Calculated properties

crystal & symmetry & system & observed & theory & result \\
\hline
Ni2ZnGa & Fm-3m & - & - & r²SCAN & V/N 12 A^3/atom \\
BaY6ThON7 & P4/mmm & - & - & r²SCAN+rVV10 & E$_f$ -2.0 eV atom⁻¹ \\
Au2TiAl & Fm-3m & (110) surface & - & learned potential, on a structure that it relaxed and DFT didn't & CO adsorption energy from a machine learning potential (structure relaxed with that potential, not DFT) -1.18 eV \\
tetragonal Sc$_7$In$_2$N$_7$ & I4/mmm, No. 139 & - & - & PBEsol, for its lowest face & surface energy γ 0.21 J m⁻²; electron work function 3.85 eV \\
orthorhombic Cs$_2$PdTe$_2$(130) surface & Immm, No. 71 & - & - & r²SCAN+rVV10 & surface energy 0.4 J m⁻² \\
Ag4Zn7Al4GeTe16 & P-4 & - & - & HSEsol & V/N 29 A^3/atom \\
LiRhCdSn & F-43m & - & - & r²SCAN+rVV10 & E$_f$ -0.4 eV atom⁻¹ \\
Sn3Ta4O16 & I-43m & - & - & HSE06 & calculated smallest direct gap 5.01 eV; density ρ 6.87 g/cm3; formation energy with respect to competing phases 156 meV per atom \\
monoclinic C$_3$Bi$_2$Se$_2$ & C2/m, No. 12 & no spin & - & r²SCAN & E$_f$ -0.1 eV atom⁻¹ \\
orthorhombic BaTi$_2$O$_5$ (barium dititanate) & Pnma, No. 62 & - & BaTi2O5 (C2): volume 12.70 Å³/atom (293 K, diffraction) & r²SCAN & V/N 14 A^3/atom \\
omeiite (OsAs$_2$) & Pnnm, No. 58 & (001) surface plane & - & r²SCAN+rVV10 & surface energy 2.0 J m⁻² \\
hexagonal Ga2S3 & P61 & - & Ga2S3 (γ, F-43m): electronic permittivity 5.8 (298 K, infrared reflectivity) & r²SCAN & electronic contribution to the dielectric constant from r2SCAN 5.46 \\